{"formula": "NiSn", "sg": "P63/mmc", "measured": "NiSn (phase not stated): formation enthalpy = -62.7 kJ/mol (298 K)", "xc": "r2SCAN meta-GGA", "heat of formation [eV per atom]": -0.21}
{"formula": "CaTi2O4", "sg": "Pmmn", "xc": "r²SCAN+U", "pressure derivative of the band gap [meV/GPa]": -30.9, "theoretical dE_g/d ln V [eV]": 3.85, "theoretical change in the smallest direct energy gap per unit volumetric strain [eV]": 1.27, "d(log moment)/d(log volume)": 0.33, "bulk modulus [GPa]": 125}
{"formula": "CaY3Al2", "sg": "Pmma", "xc": "r2SCAN meta-GGA", "bulk modulus B [GPa]": 51}
{"formula": "Ag2VSe4", "sg": "P-42m", "xc": "r²SCAN+rVV10", "theoretical VBM–CBM gap [eV]": 0.00}
{"formula": "C14 Laves phase ZrFe2", "xc": "r2SCAN meta-GGA", "interband ε2 at 0.5 eV": 40, "interband ε2 at 0.75 eV": 45, "interband ε2 at 1 eV": 36, "interband ε2 at 1.25 eV": 35, "interband ε2 at 1.5 eV": 35, "interband ε2 at 2 eV": 31}
{"formula": "Na6Pb3P4S16", "sg": "R3m", "measured": "Na6Pb3P4S16 (β, cubic): band gap = 2.57 eV", "xc": "HSE06 hybrid DFT", "theoretical smallest direct band-gap energy Eg,dir [eV]": 3.30, "theoretical fundamental gap including spin–orbit effects [eV]": 2.88, "theoretical direct band gap with SOC [eV]": 2.91}
{"formula": "Ca2Ag3ZnGa4", "sg": "P-4m2", "xc": "r2SCAN meta-GGA", "electric field gradient Vzz at Ca [×10²¹ V/m²]": 1.19, "electric field gradient asymmetry η at the calcium nucleus": 0.10, "magnitude of the Ca quadrupole coupling constant [MHz]": 1.18, "highest nuclear quadrupole resonance frequency of calcium [MHz]": 0.252, "electric field gradient Vzz at Zn [×10²¹ V/m²]": -0.89, "electric field gradient asymmetry η at the zinc nucleus": 0.00}
{"formula": "quadruple perovskite Cu3Mn4ThO12", "xc": "r²SCAN+U", "theoretical fundamental gap including spin–orbit effects [eV]": 0.00}
{"formula": "IrPtBi6", "sg": "C2/m", "xc": "r²SCAN+rVV10", "volume per atom [A^3/atom]": 29.1}
{"formula": "Cs2VS3", "sg": "Cmcm", "xc": "r²SCAN+rVV10", "electron occupation of the 5p subshell per cesium atom": 6.0, "VBM-referenced center of mass of the occupied Cs 5p partial DOS [eV]": -8.68, "electron occupation of the 3d subshell per vanadium atom": 3.7, "VBM-referenced center of mass of the occupied V 3d partial DOS [eV]": -2.23, "electron occupation of the 3p subshell per sulfur atom": 4.9, "VBM-referenced center of mass of the occupied S 3p partial DOS [eV]": -2.48}
{"formula": "YbGa5", "sg": "I4/mmm", "xc": "r2SCAN meta-GGA", "interband ε2 at 0.5 eV": 52, "interband ε2 at 0.75 eV": 49, "interband ε2 at 1 eV": 33, "interband ε2 at 1.25 eV": 36, "interband ε2 at 1.5 eV": 37, "interband ε2 at 2 eV": 27}
{"formula": "NaCd2InTe4", "sg": "I-42m", "xc": "r²SCAN+rVV10", "valence-band hole effective mass within the ab plane [mₑ]": 0.76, "mh* along c [mₑ]": 0.54}
{"formula": "V6MnFe", "sg": "P4/mmm", "xc": "r2SCAN meta-GGA", "optical reflectivity R at 450 nm [%]": 58, "optical reflectivity R at 550 nm [%]": 64, "optical reflectivity R at 633 nm [%]": 59, "optical reflectivity R at 650 nm [%]": 60}
{"formula": "BaAg3", "sg": "R-3m", "xc": "r2SCAN meta-GGA", "remark": "metallic, and in good metals electrons carry most of the heat", "K/G": 2.42, "vl [km/s]": 3.06, "transverse sound velocity [km/s]": 1.58, "mean sound speed [km/s]": 1.77, "Debye temperature [K]": 175, "κL,min [W m⁻¹ K⁻¹]": 0.38}
{"formula": "MnPd4Al3", "sg": "R-3m", "xc": "r2SCAN meta-GGA", "nearest-neighbour Pd–Al distance [Å]": 2.59, "nearest-neighbour Mn–Pd distance [Å]": 2.68}
{"formula": "LaIr3Sn2", "sg": "P6/mmm", "xc": "r2SCAN meta-GGA", "intraband plasma frequency [eV]": 4.07, "root mean square (RMS) electron velocity on the Fermi surface [×10⁵ m/s]": 5.52, "bulk resistivity × electron mean free path [×10⁻¹⁶ Ω m²]": 19.3, "lowest plasma frequency ωp [eV]": 2.36, "max. plasma freq. [eV]": 6.21, "resistivity scaling figure of merit ρλ for the best axis [×10⁻¹⁶ Ω m²]": 9.06}
{"formula": "CaScPd6", "sg": "P4/mmm", "xc": "r2SCAN meta-GGA", "remark": "metallic, and in good metals electrons carry most of the heat", "K/G": 3.09, "vl [km/s]": 4.46, "transverse sound velocity [km/s]": 2.12, "mean sound speed [km/s]": 2.39, "Debye temperature [K]": 280, "κL,min [W m⁻¹ K⁻¹]": 0.75}
{"formula": "Sr3Ni6As2P4", "sg": "Immm", "xc": "r2SCAN meta-GGA", "mean Bader basin volume V_Bader of Sr [Å^3]": 18.2, "mean Bader basin volume V_Bader of Ni [Å^3]": 12.6, "mean Bader basin volume V_Bader of As [Å^3]": 22.9, "mean Bader basin volume V_Bader of P [Å^3]": 20.9}
{"formula": "Pt3CuSi5", "sg": "C2/c", "xc": "r2SCAN meta-GGA", "heat of formation [eV per atom]": -0.45}
{"formula": "Sr4ScRh2O9", "sg": "P321", "xc": "r2SCAN meta-GGA", "net spin moment [μB/atom]": 0.00}
{"formula": "Sc2BiP", "sg": "P63/mmc", "xc": "r2SCAN meta-GGA", "remark": "metallic, and in good metals electrons carry most of the heat", "K/G": 1.99, "vl [km/s]": 4.70, "transverse sound velocity [km/s]": 2.58, "mean sound speed [km/s]": 2.87, "Debye temperature [K]": 303, "κL,min [W m⁻¹ K⁻¹]": 0.69}
{"formula": "K3PaGe2Te6", "sg": "C2/m", "xc": "r²SCAN+rVV10", "energy spacing of the two uppermost valence bands [eV]": 0.23}
{"formula": "RhBi2", "sg": "Pnnm", "xc": "r²SCAN+rVV10", "resistivity × MFP, worst axis [×10⁻¹⁶ Ω m²]": 33.1}
{"formula": "U3Co2Si7", "sg": "Cmmm", "xc": "r2SCAN meta-GGA", "electron occupation of the 6d subshell per uranium atom": 3.1, "occupied U 6d band center relative to the Fermi level [eV]": -3.74, "electron occupation of the 5f subshell per uranium atom": 2.9, "occupied U 5f band center relative to the Fermi level [eV]": -0.85, "electron occupation of the 3d subshell per cobalt atom": 8.0, "occupied Co 3d band center relative to the Fermi level [eV]": -2.41}
{"formula": "SrLaRh2N2", "sg": "P-4m2", "xc": "r2SCAN meta-GGA", "heat of formation [eV per atom]": -0.86}
{"formula": "Y2ScMg", "sg": "P4/mmm", "xc": "r2SCAN meta-GGA", "mean Bader basin volume V_Bader of Y [Å^3]": 25.2, "mean Bader basin volume V_Bader of Sc [Å^3]": 33.4, "mean Bader basin volume V_Bader of Mg [Å^3]": 30.6}
{"formula": "Lu4Ru7Ge6", "sg": "Im-3m", "xc": "r2SCAN meta-GGA", "N(EF) [per eV per atom]": 0.67}
{"formula": "Ca4Sb3", "sg": "I-43d", "xc": "r²SCAN+rVV10", "interband ε2 at 3 eV": 13, "interband ε2 at 5 eV": 10}
{"formula": "Ni2RuPdAl4", "sg": "R-3m", "xc": "r2SCAN meta-GGA", "avg. Bader charge (Ni) [e]": -1.21, "avg. Bader charge (Ru) [e]": -3.01, "avg. Bader charge (Pd) [e]": -2.24, "avg. Bader charge (Al) [e]": 1.92}
{"formula": "PdPt8Al2", "sg": "C2/m", "xc": "r2SCAN meta-GGA", "Fermi-level DOS including spin-orbit effects [per eV per atom]": 0.64}
{"formula": "C4H4Li2O6", "sg": "C2", "measured": "volume = 9.17 Å³/atom (120 K, diffraction)", "xc": "r²SCAN+rVV10", "volume per atom [A^3/atom]": 9.0}
{"formula": "Cu3MgFe4O12", "sg": "Im-3", "xc": "r²SCAN+U", "interband ε2 at 0.5 eV": 14, "interband ε2 at 0.75 eV": 8.9, "interband ε2 at 1 eV": 13, "interband ε2 at 1.25 eV": 12, "interband ε2 at 1.5 eV": 7.7, "interband ε2 at 2 eV": 6.1}